When hexagonal WSeTe (P-6m2) is calculated with LDA, the calculated widest gap near the Fermi level is 0.740 eV and the calculated gap between filled and empty levels is 0.740 eV.

When K substituting for Rb in Rb2NaFeF6 (Fm-3m) (1 in 8) is calculated with PBE+U, the calculated widest gap near the Fermi level is 3.390 eV and the calculated gap between filled and empty levels is 3.390 eV.

We ran optB88-vdW on a neutral Mg vacancy in rock-salt MgS (Fm-3m) (32-atom cell) and found that its calculated widest gap near the Fermi level is 2.760 eV and its calculated gap between filled and empty levels is 0.000 eV.

When the neutral sodium self-interstitial in villiaumite (sodium fluoride) (supercell size: 32 atoms) is calculated with HSE06 (remark: doubtful: the moment doesn't fit the electron count, so bands are partly filled on this k-mesh), the calculated widest gap near the Fermi level is 7.881 eV, the calculated gap between filled and empty levels is 0.000 eV, the net spin moment of the cell is 0.750 μB and the largest spin moment on one atom is 0.036 μB. When undoped NaF (Fm-3m) is measured, the band gap is 11.5 eV (approximate).

When hexagonal Sn₃Ge₃N₈ (P-6) is calculated with PBEsol, the calculated widest gap near the Fermi level is 0.737 eV and the calculated gap between filled and empty levels is 0.737 eV.

We ran HSE06@PBE on the neutral gallium vacancy in α-gallium(III) nitride (supercell size: 36 atoms) and found that its calculated widest gap near the Fermi level is 1.048 eV, its calculated gap between filled and empty levels is 0.429 eV, its net spin moment of the cell is 3 μB and its largest spin moment on one atom is 0.237 μB. Measurements on undoped GaN (wurtzite, P63mc) find a band gap of 3.4 eV (at Γ).

When the neutral aluminum self-interstitial in rhombohedral Al₂TeSe (R3m) (supercell size: 52 atoms) is calculated with optB88-vdW, the calculated widest gap near the Fermi level is 0.718 eV and the calculated gap between filled and empty levels is 0.000 eV.

We ran PBE0 on a phosphorus-on-selenium substitution (next to 1 Cd and 3 Mg) in trigonal MgCdSe₂ (P3m1) (P doping level: 25%) and found that its calculated widest gap near the Fermi level is 1.211 eV and its calculated gap between filled and empty levels is 0.000 eV.

We ran PBEsol on a titanium-on-indium substitution in rhombohedral ScInN₂ (R-3m) (biaxially strained by +1.6% in the (0001) plane ({111} in cubic notation), substituted fraction 1/7) and found that its calculated widest gap near the Fermi level is 1.296 eV and its calculated gap between filled and empty levels is 0.000 eV.

When a gallium-on-zinc substitution (site 4 of 5) in rhombohedral Zn₅S₃Se₂ (R3m) (Ga doping level: 20%) is calculated with r2SCAN, the calculated widest gap near the Fermi level is 1.087 eV and the calculated gap between filled and empty levels is 0.000 eV.

When the neutral zinc vacancy in rhombohedral MgZnO₂ (R3m) (supercell size: 28 atoms) is calculated with optB88-vdW, the calculated widest gap near the Fermi level is 2.158 eV and the calculated gap between filled and empty levels is 0.000 eV. When Mg0.5Zn0.5O (alloy) is measured, the band gap is 4.5 eV (film, metastable solid solution).

We ran HSE06@PBE on trigonal Al₆PAs₅ (P3m1) and found that its calculated widest gap near the Fermi level is 2.019 eV and its calculated gap between filled and empty levels is 2.019 eV.

When a cadmium-on-indium substitution in tetragonal InGa₂AlAs₄ (P-4m2) (1/4 substitution) is calculated with HSE06, the calculated widest gap near the Fermi level is 0.829 eV, the calculated gap between filled and empty levels is 0.000 eV and the largest spin moment on one atom is 0.101 μB.

When a strontium-on-lanthanum substitution in trigonal LaYO₃ (lanthanum yttrium oxide) (P-3m1) (1/6 substitution) is calculated with r2SCAN, the calculated widest gap near the Fermi level is 4.137 eV and the calculated gap between filled and empty levels is 0.000 eV.

We ran PBE+D3(BJ) on CdZn5S6 (R3m) and found that its calculated widest gap near the Fermi level is 1.683 eV and its calculated gap between filled and empty levels is 1.683 eV.

We ran r2SCAN on the neutral tellurium vacancy in rhombohedral Li₂GeTeO₆ (R3) (supercell size: 40 atoms) (remark: doubtful) and found that its calculated widest gap near the Fermi level is 1.057 eV. Experimentally, undoped Li2GeTeO6 (R3) has a band gap of 4.65 eV (powder, diffuse reflectance).

When trigonal CdZn₂Se₃ (P3m1) is calculated with LDA, the calculated widest gap near the Fermi level is 0.706 eV and the calculated gap between filled and empty levels is 0.706 eV.

When the neutral sulfur vacancy (next to 3 W) in hexagonal WMoS₄ (P-6m2) (supercell size: 24 atoms) is calculated with PBE0@PBE, the calculated widest gap near the Fermi level is 1.537 eV and the calculated gap between filled and empty levels is 1.537 eV. Measurements on undoped WMoS4 (alloy, P63/mmc) find a band gap of 1.4 eV (photoluminescence at ambient conditions).

When the neutral aluminum vacancy in tetragonal GaAl₄P₅ (I-4) (supercell size: 30 atoms) is calculated with PBE, the calculated widest gap near the Fermi level is 1.237 eV and the calculated gap between filled and empty levels is 0.000 eV.

When Ga substituting for Mg (site 3 of 3) in Mg6ZnO7 (C2/m) (1 in 18) is calculated with PBEsol, the calculated widest gap near the Fermi level is 3.071 eV and the calculated gap between filled and empty levels is 0.000 eV.

We ran PBEsol on orthorhombic B₃PN₂ (Cmc2₁) and found that its calculated widest gap near the Fermi level is 2.837 eV and its calculated gap between filled and empty levels is 2.837 eV.

We ran HSE06@PBE on the neutral oxygen vacancy (site 3 of 3) in orthorhombic SiO₂ (silicon dioxide) (Ima2) (supercell size: 48 atoms) and found that its calculated widest gap near the Fermi level is 6.587 eV and its calculated gap between filled and empty levels is 6.587 eV. When undoped SiO2 (phase not stated) is measured, the band gap is 9.0 eV (300 K).

When a bismuth-on-sulfur substitution (site 7 of 7) in trigonal W₄S₇Se (P3m1) (1/21 substitution) is calculated with r2SCAN+D3(BJ), the calculated widest gap near the Fermi level is 0.719 eV and the calculated gap between filled and empty levels is 0.000 eV.

When rhombohedral chromium trichloride is calculated with HSEsol, the calculated widest gap near the Fermi level is 3.988 eV, the calculated gap between filled and empty levels is 3.988 eV and the largest spin moment on one atom is 2.956 μB. In the lab, it shows an optical gap of 1.76 eV (single crystal, low-temperature absorbance) and an ordered moment of 2.86 μB (single crystal, for Cr, 5.5 K, single-crystal neutron diffraction).